According to TASK, Zr2TiVS8 (P-3m1) has a magnetization M of 0.08 μB per atom.

When Fe0.5Cr0.5 (alloy, Im-3m) is measured, the saturation moment per atom is 0.93 μB (saturation magnetisation at 0 K). At the mBEEF level, CrFe (#51) (remark: doubtful) shows a magnetization M of 0.38 μB per atom.